Calculated properties

We ran r2SCAN on Ca2CuO3 (space group Immm) (+1% biaxial strain in the (100) plane) (remark: without LO-TO splitting) and found that its highest optical phonon frequency at Γ is 623 cm-1. When unstrained Ca2CuO3 (Immm) is measured, the highest zone-centre phonon is 670 cm⁻¹ (powder, FTIR transmission).